Calculated properties

Formula, Symmetry, Case, measured, Theory, Remark, Result
Ba2RuAlO6, R-3m, -, -, MS0, not the ground state, largest spin moment on one atom 1.945 μB
Co4Pt4Ni, I4/mmm, "(100) facet, thickness t = 7.9 Å", -, HSE06, "doubtful: the cells may be in different spin or electronic states, so their differences needn't come from the stated change", largest spin moment on one atom 2.311 μB
SrFeCr2O8, P-3m1, "neutral oxygen vacancy defect (Vac_O) (1-fold site), supercell of 36 atoms", -, r²SCAN, -, largest spin moment on one atom 3.752 μB
Ag2NiCr2Se6, C2/m, -, -, HSE06, -, largest spin moment on one atom 3.111 μB
cesium hexachlororuthenate, Fm-3m, "(110) facet, thickness t = 3.6 Å", -, AM05, -, largest spin moment on one atom 1.360 μB
SrMn2Sb2, P-3m1, -, -, GAM, -, largest spin moment on one atom 4.202 μB
InGaZnO4, R3m, "Re substituting for Ga, 1 in 4", -, r²SCAN+D3(BJ)-ATM, "doubtful: differences from other cells or methods may come from unequal k-meshes, smearings or other settings", largest spin moment on one atom 2.011 μB
BaMg2Sb2, C2/c, "selenium substituting for antimony (Se_Sb), substitution level 1/16", -, r²SCAN, -, largest spin moment on one atom 0.018 μB
BaFeRhAs2, I-4m2, "(100) facet, thickness t = 4.0 Å", -, PBEsol, -, largest spin moment on one atom 2.199 μB
copper niobate, P-1, "(100) facet, thickness t = 7.3 Å", -, r²SCAN+D3(BJ), not the ground state, largest spin moment on one atom 0.683 μB
MnNi3, P63/mmc, "(0001) facet, thickness t = 4.0 Å", -, HSE06, -, largest spin moment on one atom 4.152 μB
NiAgCu4, P-3m1, "(10-10) facet, thickness t = 9.0 Å", -, PBEsol, doubtful: two programs disagree under PBEsol, largest spin moment on one atom 0.000 μB
Ce5Si3, I4/mcm, -, -, HLE17, doubtful, largest spin moment on one atom 1.679 μB
Rb2LiMnH6, P-3m1, -, -, rSCAN, -, largest spin moment on one atom 2.024 μB
Gadox (GOS), -, "(10-11) facet, thickness t = 8.9 Å", -, HSE06, -, largest spin moment on one atom 6.937 μB
Ba2LaRuO6, P-1, -, "ordered moment 1.96 μB (powder, for Ru, neutron diffraction)", vdW-DF, not the ground state, largest spin moment on one atom 1.895 μB
GdAlO3, Imma, -, "GdAlO3 (Pnma): ordered moment 6.1 μB (for Gd, below 0.83 of the Néel temperature, neutron diffraction)", vdW-DF2, -, largest spin moment on one atom 6.758 μB
Ga14PbAl10N25, P1, -, -, r²SCAN, -, largest spin moment on one atom 0.192 μB
EuHBr, P4/nmm, "(100) surface, 8.1 Å film", -, r²SCAN, -, largest spin moment on one atom 6.596 μB
Cs2NaMnH6, P-3m1, -, -, r²SCAN+rVV10, -, largest spin moment on one atom 1.723 μB
double perovskite La2FeCoO6, R-3, -, -, r²SCAN, -, largest spin moment on one atom 3.933 μB
K6Na6Pt6SbTe11, Cm, -, -, r²SCAN, -, largest spin moment on one atom 0.248 μB
manganese disulfide, -, "iron substituting for manganese (Fe_Mn) in a sheet, doped with 8.33% iron", -, HSEsol, -, largest spin moment on one atom 3.458 μB
La5CuBi3, P63/mcm, "Co substituting for Cu, 1 in 4", -, BLYP, -, largest spin moment on one atom 0.004 μB
trirutile Ta2VO6, -, "(100) facet, thickness t = 7.1 Å", -, PBEsol+SOC, not the ground state, "largest spin moment on one atom 2.258 μB; largest orbital moment on one atom, in size 0.046 μB"
Yb2MnS4, Fd-3m, "neutral Yb-on-Mn antisite, 28-atom cell", -, PBEsol, -, largest spin moment on one atom 3.530 μB
Ba2SrFeO6, I4/m, "(100) facet, thickness t = 11.8 Å", -, r²SCAN, -, largest spin moment on one atom 2.502 μB
nickel aluminum oxide spinel, -, "molybdenum substituting for nickel (Mo_Ni), substitution level 1/4", -, PBEsol, "doubtful: differences from other cells or methods may come from unequal k-meshes, smearings or other settings", largest spin moment on one atom 1.252 μB
MnAu3, P63/mmc, "(0001) surface, 7.0 Å film", -, r²SCAN, not the ground state, largest spin moment on one atom 4.538 μB
MnBi2GeS6, R3, -, -, r²SCAN+rVV10, "not the ground state; doubtful: the moment doesn't fit the electron count, so bands are partly filled on this k-mesh", largest spin moment on one atom 3.459 μB
VPtSe3Te, -, 2D sheet, -, N12-SX, -, largest spin moment on one atom 1.136 μB
KRb2TiCl6, R-3, -, -, r²SCAN+D3(BJ)-ATM, -, largest spin moment on one atom 0.877 μB